Compound  Space group  Case  Theory  Remark  Electron work function [eV]  measured
GdScSi2  Amm2  (110) surface plane, 8.4-Å-thick slab  PBE  -  3.59  -
PdSe  P63/mmc  (10-10) surface, 9.9 Å film  PW91  -  5.19  -
graphite (carbon)  P6_3/mmc  2D sheet, 2-layer-thick film  LDA  doubtful  4.67  C (graphene, P63/mmc): work function = 4.5 eV (monolayer, UPS)
ThHg2  -  (11-20) film, about 7 Å thick  rev-vdW-DF2  -  4.32  -
NaSn2  Fmmm  (100) surface plane, 7.0-Å-thick slab  PBE  -  3.45  -
TaWC  P3m1  (11-20) surface plane, 7.7-Å-thick slab  PBE  -  3.93  -
YAuGe  P63mc  (11-20) surface, 4.5 Å film  PBE  -  4.06  -
strontium disilicide  R-3m  (11-20) surface plane, 9.7-Å-thick slab  PBE  -  3.29  -
HfPtSi2  Pmc2_1  (010) surface plane, 6.8-Å-thick slab  r2SCAN  -  3.50  -
Ta2Ga3  -  (100)-oriented film, ~10 Å slab cut parallel to {310} of the cubic parent structure, with In occupying the outermost Ga sites  PBE  -  4.08  -
titanium monosilicide  -  (010)-oriented film, approximately 8 Å thick, with Ta on the outermost Ti sites  PBEsol  -  4.01  -
Li2F  P-3m1  (11-20) surface plane, 4.3-Å-thick slab  r2SCAN  -  2.63  -
nickel  -  (111) surface plane, 4.0-Å-thick slab  AM05  -  4.86  work function = 5.36 eV (single crystal, (111) face, clean surface)
LaAc3  -  (111)-oriented film, approximately 9 Å thick, with Y on the outermost Ac sites  PBEsol  -  3.25  -
PtSeTe  P3m1  2D sheet, 1 monolayer  PBE+D3(BJ)  doubtful  4.95  -
Co2NiSi6  Immm  (100) surface plane, 7.5-Å-thick slab  PBEsol  -  5.08  -